When Au2O (gold(I) oxide) [Pn-3m] is calculated with PBEsol0, the calculated widest gap near the Fermi level is 1.833 eV and the calculated gap between filled and empty levels is 1.833 eV. We ran MS2 on Mg1 Pb1 S1 Se1 [Cm] (-1.6% biaxial strain in the (11-20) plane) and found that its calculated widest gap near the Fermi level is 0.879 eV and its calculated gap between filled and empty levels is 0.879 eV. When Al3 Ga1 N4 (alloy, P63mc) is measured, the band gap is 5.2 eV (film, doped, 295 K, photoluminescence). When nitrogen-site oxygen in Al3 Ga1 N4 [P-43m] (1/16 substitution) is calculated with LDA, the calculated widest gap near the Fermi level is 3.032 eV and the calculated gap between filled and empty levels is 0.000 eV. We ran HSE06@PBE on a neutral Si vacancy in Mg2GeSiN4 [Pc] (32-atom cell) and found that its calculated widest gap near the Fermi level is 1.827 eV, its calculated gap between filled and empty levels is 1.717 eV, its net spin moment of the cell is 2 μB and its largest spin moment on one atom is 0.270 μB. We ran HSE06 on Si substituting for As in InAlAsP [P3m1] (1 in 9) and found that its calculated widest gap near the Fermi level is 1.600 eV, its calculated gap between filled and empty levels is 0.000 eV, its net spin moment of the cell is 1 μB and its largest spin moment on one atom is 0.069 μB. When S5 Se3 W4 [P1] is calculated with LDA, the calculated widest gap near the Fermi level is 0.786 eV and the calculated gap between filled and empty levels is 0.786 eV. When a neutral Se vacancy (next to 3 Cd and 1 Zn) in CdZn3S2Se2 [P3m1] (32-atom cell) is calculated with HSE06@PBE, the calculated widest gap near the Fermi level is 2.350 eV and the calculated gap between filled and empty levels is 2.350 eV. When Sn4S3Se5 [P1] is calculated with r2SCAN+D3(BJ), the calculated widest gap near the Fermi level is 1.089 eV and the calculated gap between filled and empty levels is 1.089 eV. When a neutral chlorine-site vacancy in Cl6 Co1 Cs2 Ni1 [P-3m1] (30-atom host supercell) is calculated with PBE, the calculated widest gap near the Fermi level is 0.394 eV and the calculated gap between filled and empty levels is 0.068 eV. Experiment gives Al0.25Ga0.75N (alloy, amorphous) an optical gap of 4.1 eV (film, from transmission cutoff near 300 nm, UV-visible transmission). We ran HSE06 on Al1 Ga3 N4 [P-43m] and found that its calculated widest gap near the Fermi level is 3.663 eV and its calculated gap between filled and empty levels is 3.663 eV. In the lab, KTa0.5Nb0.5O3 (alloy) shows a band gap of 3.6 eV. We ran HSE06 on K2 Nb1 O6 Ta1 [Pm] and found that its calculated widest gap near the Fermi level is 3.212 eV and its calculated gap between filled and empty levels is 3.212 eV. When MgSe (zinc blende, F-43m) is measured, the band gap is 4.05 eV (300 K). We ran PBE+D3(BJ) on B1 magnesium selenide and found that its calculated widest gap near the Fermi level is 1.806 eV and its calculated gap between filled and empty levels is 1.806 eV. When Si0.5Ge0.5 (alloy, amorphous) is measured, the optical gap is 1.45 eV (film, hydrogenated a-Si,Ge:H, about 50 at.% Ge, glow discharge, Tauc plot). We ran HSE06 on Ge1 Si1 [Cm] and found that its calculated widest gap near the Fermi level is 1.188 eV and its calculated gap between filled and empty levels is 1.188 eV. When Ca1 O2 Sr1 [R-3m] is calculated with mBJ, the calculated widest gap near the Fermi level is 4.984 eV and the calculated gap between filled and empty levels is 4.984 eV. In experiments on undoped PbS (NaCl type, Fm-3m), the band gap is 0.42 eV. We ran optB88-vdW on a neutral Pb vacancy in galena (PbS) [Fm-3m] (32-atom cell) and found that its calculated widest gap near the Fermi level is 0.506 eV and its calculated gap between filled and empty levels is 0.000 eV. In the lab, Mg0.2Zn0.8O (wurtzite, P63mc) shows a band gap of 3.58 eV (film, 300 K, UV-Vis transmittance and reflectance). When a neutral Mg-on-Zn antisite in MgZn4O5 [I-4] (40-atom cell) is calculated with HSE06, the calculated widest gap near the Fermi level is 3.035 eV and the calculated gap between filled and empty levels is 3.035 eV. In experiments on Mg0.5Zn0.5O (alloy), the band gap is 4.5 eV (film). We ran PW91 on Mg1 O2 Zn1 [R-3m] and found that its calculated widest gap near the Fermi level is 2.459 eV and its calculated gap between filled and empty levels is 2.459 eV. When a neutral gallium-site vacancy (site 1 of 3) in Ga3 In1 S4 [P3m1] (32-atom host supercell) is calculated with r2SCAN+D4, the calculated widest gap near the Fermi level is 1.030 eV and the calculated gap between filled and empty levels is 0.000 eV. When oxygen-site nitrogen (3-fold site) in O4 Si1 Sn1 [Cmmm] (1/16 substitution) is calculated with HSE06@PBE (remark: doubtful), the calculated widest gap near the Fermi level is 2.378 eV. In experiments on Ga1 In1 O3 (β-Ga2O3 type, C2/m), the band gap is 3.3 eV (approximate). We ran PBE0 on Ga1 In1 O3 [R3] and found that its calculated widest gap near the Fermi level is 4.040 eV and its calculated gap between filled and empty levels is 4.040 eV. When aluminum-site silicon in Al1 In1 Sb2 [P-4m2] (-2.25% (001) epitaxial strain, dopant fraction 1/8) is calculated with PBEsol, the calculated widest gap near the Fermi level is 0.238 eV and the calculated gap between filled and empty levels is 0.000 eV. When Mg4AsCl5 [P31m] is calculated with PBE0@PBE, the calculated widest gap near the Fermi level is 4.300 eV and the calculated gap between filled and empty levels is 4.300 eV. When zinc-site vanadium in Hg1 Mg1 Te4 Zn2 [P-4m2] (1/8 substitution) is calculated with HSEsol (remark: doubtful), the calculated widest gap near the Fermi level is 0.635 eV. When Cd2 S1 Se1 [P-4m2] (+3% biaxial strain in the (001) plane) is calculated with PBE, the calculated widest gap near the Fermi level is 0.867 eV and the calculated gap between filled and empty levels is 0.867 eV.